We ran r2SCAN+rVV10 on InSbSe4 (space group P2/m, monoclinic) (remark: without scattering by electrons) and found that its phononic thermal conductivity κph parallel to the crystallographic a axis at room temperature from the BTE at the r2SCAN level is 5.72 W/m-K, its component of the lattice thermal conductivity tensor along b at room temperature (DFT-r2SCAN, BTE) is 6.81 W/m-K, its lattice contribution to the c-axis thermal conductivity at room temperature from Boltzmann transport theory at the r2SCAN level is 1.09 W/m-K, its Tr(κL)/3 of the isotopically pure material at room temperature (BTE, r2SCAN functional) is 4.58 W/m-K and its highest principal lattice thermal conductivity (LTC) at room temperature from an r2SCAN phonon BTE calculation is 6.81 W/m-K. We ran r²SCAN on zinc-blende ZnS (space group F-43m, cubic) and found that its highest principal lattice thermal conductivity (LTC) at room temperature from an r2SCAN phonon BTE calculation is 36.06 W/m-K and its κL(isotopically pure)/κL(natural) − 1 (r2SCAN, 300 K) is 12.5 %. When Mg6GeO8 (space group Fm-3m, cubic) is calculated with HSE, the optical permittivity ε_opt is 2.94, the lowest Γ-point optical vibrational wavenumber is 207 cm⁻¹ and the maximum zone-center phonon frequency with LO-TO splitting is 728 cm⁻¹. We ran r2SCAN+U on knebelite (MnFeSiO4) and found that its r2SCAN+U BTE phonon MFP at 50% thermal conductivity accumulation at room temperature is 16.1 nm and its Γ_4ph/Γ_total of heat-carrying phonons at room temperature (r2SCAN+U, BTE) is 10.0 %. When GaAl3N4 (space group Cm) is calculated with r²SCAN, the ε∞ (r2SCAN) is 4.47. We ran r²SCAN on the (001) surface of ErCd4 (space group Imma) and found that its surface energy is 0.80 J/m2. When pyrochlore La2Ti2O7 is calculated with HSE, the computed direct band gap is 4.43 eV. In the lab, La2Ti2O7 (P21) shows an optical gap of 4.05 eV (from a Tauc plot, at an unstated temperature, by diffuse reflectance, on a powder). We ran r2SCAN+DMFT at 600 K with a fixed double counting on DyMnFe (space group Imma, orthorhombic) (double counting: fixed, bands: r2scan, kelvin: 600, wavelength: 5000) (remark: 4f levels left out) and found that its band gap in the paramagnetic state (DMFT optics) is 0.0 eV, its reflectivity at 5000 nm (DMFT) is 83 %, its α_DMFT(λ = 5000 nm) is 26.8 per μm, its DMFT optical spectral weight below 0.5 eV relative to band theory is 91 %, its DMFT solar absorptance of a flat surface is 36.7 % and its light transmittance τv (metal film, thickness 10 nm, DMFT) is 22 %. When Bi3OTe3 (space group P6_3/m, hexagonal) is calculated with r2SCAN+rVV10, the formation enthalpy is -0.39 eV per atom. We ran Boltzmann equation in r2SCAN+U, with Na's mass set to 133 on Na2Cu5Si4O14 (space group P-1, triclinic) (temperature: 300, mass of: Na, mass: 133.0) (remark: without scattering by spins) and found that its b-axis lattice thermal conductivity κl at room temperature from Boltzmann transport theory in r2SCAN+U, with one element assigned a different mass is 2.48 W/m-K and its r²SCAN+U Boltzmann transport lattice thermal conductivity κ_lat along c at room temperature with one element assigned a different mass is 3.13 W/m-K. When PdBi (space group P21/c) is calculated with r²SCAN (remark: with spin-orbit coupling), the formation energy with respect to competing phases is 48 meV atom⁻¹. When Li2CaGeO4 (space group I-42m, tetragonal) is calculated with r²SCAN, the net magnetic moment μ is 0.00 μB per atom. We ran r²SCAN on AuPb3 (space group Pm-3m, cubic) and found that its bulk elastic modulus is 56 GPa. We ran r2SCAN+rVV10 on KLiCdTe2 (space group I-4m2, tetragonal) (temperature: 300) and found that its lattice contribution to the c-axis thermal conductivity at room temperature from Boltzmann transport theory at the r2SCAN level is 0.66 W/m-K. When Cu2ZnGeTeS3 (space group Cm) (temperature: 900, carriers: electrons, doping: 19) is calculated with r²SCAN, the electron deformation potential is 5.5 eV and the clamped-ion permittivity ε∞ used for AMSET transport calculations is 9.6. We ran r²SCAN on HfTi2Sb (space group Cmcm, orthorhombic) and found that its current spin polarisation (positive for majority spin) is 0.00 %, its smallest principal value of the plasma frequency tensor is 1.71 eV, its ωp (maximum over directions) is 3.57 eV, its resistivity–MFP product is 22.2 10⁻¹⁶ Ω m², its resistivity × electron MFP, best axis is 16.7 10⁻¹⁶ Ω m² and its ρλ figure of merit along the least favorable axis is 58.8 10⁻¹⁶ Ω m². We ran r²SCAN on Sc3AlN2 (space group P6_3/mmc, hexagonal) and found that its bulk elastic modulus is 134 GPa. When AlMoO3 (space group P2_1/m, monoclinic) is calculated with r2SCAN+U, the mass per unit volume is 4.76 g/cm^3 and the formation energy with respect to competing phases is 89 meV atom⁻¹. When LuCuO2(21-30) surface (space group P6_3/mmc, hexagonal) is calculated with r²SCAN, the surface energy is 1.12 J/m2. We ran r²SCAN on the (011) surface of Ag2GeTeS2 (space group Imm2) (remark: may be polar) and found that its surface energy is 0.44 J/m2. When HfVB4 (space group P6/mmm) is calculated with r²SCAN, the computed bandgap energy is 0.00 eV. We ran AMSET without the carriers' screening of phonons (r2SCAN's bands fitted to HSE06's, with spin-orbit coupling) on CuGa3As2Te2 (space group C2, monoclinic) (temperature: 600, bands: hse06, carriers: electrons, doping: 19) and found that its fraction of electron scattering due to polar phonons in the pure crystal at 600 K is 86 %, its polar optical phonon scattering rate of electrons in the pure crystal at 600 K is 17.3 per ps, its electrical conductivity at an electron concentration of 10¹⁹ cm⁻³ and 600 K (AMSET) is 561 S/cm and its thermoelectric power from AMSET for 10¹⁹ electrons/cm³ at 600 K is -219 μV/K. When CdS (space group P63mc) is calculated with r²SCAN, the formation enthalpy is -0.81 eV per atom. In the lab, CdS (hexagonal, P63mc) shows a formation enthalpy of -161.9 kJ/mol. We ran r2SCAN+rVV10 on Sr3TaSb3O (space group Pnma, orthorhombic) and found that its net magnetic moment μ is 0.00 μB per atom.